compound; space group; case; experiment; method; remark; result
MgCdZnO3; P63mc; -; -; LDA; -; formation energy from the elements -1.93 eV/atom
ordered Mg0.75Zn0.25S0.25Te0.75; R3m; -; -; B1WC; -; theoretical band-gap energy 2.28 eV
Ge13C; I-4m2; -; -; GFN1-xTB (tight binding); -; volume 22.5 A^3/atom
Mo6PtAg; Pm-3; -; -; HSE06; -; volume 15.4 A^3/atom
GaAl3As2BiSb; Cm; -; -; r2SCAN; -; volume 26.6 A^3/atom
TlBiS2; R-3m; -; volume 26.59 Å³/atom (295 K, diffraction); mBEEF; -; volume 27.7 A^3/atom
Ba2LaRuO6; R-3; +2% uniaxial strain parallel to [0001]; unstrained Ba2LaRuO6 (P-1): ordered moment 1.96 μB (powder, for Ru, neutron diffraction); TASK; not the ground state; largest on-site spin moment 2.178 Bohr magnetons
TiIrP; F-43m; -; -; WC; -; "hole effective mass (harmonic mean over directions) 0.494 m₀; Hill shear modulus 68.62 GPa; aggregate Young's modulus Y (VRH) 184.7 GPa; elastic stiffness constant C11 261.0 GPa; elastic stiffness constant C12 168.6 GPa"
CaCdCu4O6; Pmm2; +3% equibiaxial strain in (100), other strain components zero; -; PET-OMAD-S (machine-learned potential); -; "energy relative to the unstrained structure 9.354 meV atom⁻¹; mean in-plane normal stress in the tension-positive convention 3.986 GPa"
Bi2SO6; Ccce; -; -; MACE-MPA-0 (machine-learned potential); -; formation energy from the elements -1.53 eV/atom
Ti6SiSn2; P-62m; -; -; PBEsol; -; volume 17.4 A^3/atom
TaWSi2As2; P4mm; -; -; PET-OMAD-S (machine-learned potential); -; "elastic stiffness constant C44 99.50 GPa; Poisson's ratio ν_H in the Hill approximation 0.277; polycrystalline longitudinal elastic wave velocity v_l 5.274 km/s; isotropic aggregate V_S 2.930 km/s; elastic Debye temperature θ_D 390.0 K"
AgTlGeBr6; P312; -; -; HSE06; -; formation energy from the elements -0.63 eV/atom
Cs2Mg2Si2O7; P-31m; -; -; MACE-MPA-0 (machine-learned potential); -; volume 13.2 A^3/atom
CaSn4Se3S2; Cm; -; -; r2SCAN+SOC; -; theoretical band-gap energy 0.51 eV
Al2B3N5; Imm2; (001) plane strained biaxially by -1%; -; r2SCAN; -; volume 7.5 A^3/atom
TaAs2; P6422; -; TaAs2 (C2/m): highest zone-centre phonon 286 cm⁻¹ (by Raman scattering, on a single crystal); PBEsol; without LO-TO splitting; highest optical phonon frequency at Γ 214 cm-1
HfScCu; P4/mmm; -; -; PBEsol; doubtful; "e-ph resistivity at 300 K (I ∥ ab) 121.7 uOhm cm; phonon resistivity ρ_ph parallel to c at T = 300 K 296.5 uOhm cm; λ_e-ph 1.858; 300 K electron mean free path 0.946 nm"
Y4As3Sb; Cmmm; -; -; PBEsol; -; volume 25.0 A^3/atom
K2Ba2GaBO6; Cm; -; -; SevenNet-0 (machine-learned potential); -; formation energy from the elements -2.22 eV/atom
La3Ga2; I4/mmm; (001) plane strained biaxially by +3%; -; HSEsol; -; volume 28.3 A^3/atom
LaCuO2; P63/mmc; +1% equibiaxial strain in (0001), other strain components zero; -; PBEsol; -; "energy relative to the unstrained structure 2.014 meV atom⁻¹; mean in-plane normal stress in the tension-positive convention 2.271 GPa"
ordered Ga0.2Al0.8As0.2Sb0.8; R3m; +3% equibiaxial strain in (0001), other strain components zero; -; r2SCAN; -; "energy relative to the unstrained structure 20.49 meV atom⁻¹; mean in-plane normal stress in the tension-positive convention 3.640 GPa"
SrIrGe3; Fmm2; -; -; SG4; -; volume 19.8 A^3/atom